Simulation summary

Task: estimate the r2SCAN result for ReRh2Ir (P4mm).
Answer: formation enthalpy -0.1 eV/atom

Task: estimate the r2SCAN result for RuBa2H6 (#225).
Answer: net spin moment 0.0 Bohr magnetons per atom

Task: estimate the r2SCAN result for Pt5Si (I4/mcm).
Answer: volume per atom 15 Å3/atom

Q: What does PBE give for a (1 1 0) slab of InCu2La (#225)?
A: The work function φ is 3.1 eV.

In experiments on Cu2Sb (P4/nmm), the volume is 16.28 Å³/atom (diffraction).
Q: What does r2SCAN give for cuprostibite (dicopper antimonide)?
A: The volume per atom is 16 Å3/atom.

Q: What does r2SCAN give for CsPb4LaF12 (C2/m)?
A: The net spin moment is 0.0 Bohr magnetons per atom.

Task: estimate the PBE result for a (0 0 1) slab of Rh2SrGe2 (#139) (another cut).
Answer: specific surface energy 0.9 J/m²

Q: What does r2SCAN give for Pd2BaGe (#59)?
A: The ρ is 7.43 g/cm³, the decomposition energy ΔEd (compound minus competing phases) is 23 meV atom⁻¹, the E_coh per atom is 4.24 eV/atom and the density of states at the Fermi level is 0.38 per eV per atom.

Q: What does HSE (33% exact exchange) defect energies in mass action give for SnSe, doped with 10^19.62 cm⁻³ Li, grown at 570 °C with anion share 1?
A: The log10 of the free hole concentration p in cm⁻³ is 19.70, the log10 of the compensating charge concentration in cm⁻³ is 15.79, the log10 dopant solubility [cm^-3] is 19.41 and the supersaturation expressed as a chemical potential difference is 0.0562 eV.

Q: What does DD-RSH-CAM, with the vacuum from r²SCAN+rVV10 give for a (0 0 1) slab of ZnTlAsS3 (#64)?
A: The DD-RSH-CAM ionization potential is 5.25 eV and the depth of the DD-RSH-CAM conduction band minimum below the vacuum level is 2.48 eV.

Task: estimate the r2SCAN result for Os2ScSiC (#63).
Answer: formation enthalpy -0.5 eV/atom

Task: estimate the r2SCAN result for Ca3AsO (#221).
Answer: volume per atom 20 Å3/atom